[PBE] cubic SrVO₃, 12 GPa (remark: doubtful): net moment = 0.07 μB/atom
[PET-OMAD-S (machine-learned potential)] Zn₂SeTe (P3m1): volume = 25.2 Å³/atom
[SevenNet-0 (machine-learned potential)] Cu₂InAlO₄ (C2/m), +1% biaxial strain parallel to (001), zero out-of-plane strain: lowest optical phonon at the zone centre (negative if imaginary) = 100.0 cm⁻¹
[LAK] HfMoO₅ (Pm), +3% equibiaxial strain in (001): calculated smallest direct gap = 1.254 eV
[PBE] Pb₂ZrTiO₆ (Pmm2): static permittivity = 144.9; vs experiment: PbZr0.5Ti0.5O3 (alloy, P4mm): static permittivity 641 (298 K, capacitance bridge)
[PBE] Ba₂SrTi₃O₉ (Pmm2), -2.4% axial strain in the [001] direction: energy relative to the unstrained cell = 1.808 meV/atom, uniaxial stress, positive in tension = -1.785 GPa
[GFN1-xTB (tight binding)] BN (P6̄m2): lowest optical phonon at the zone centre (negative if imaginary) = 10.76 cm⁻¹
[PET-OMAD-S (machine-learned potential)] Sr2Pt5Zn5 (Amm2): bulk modulus = 114 GPa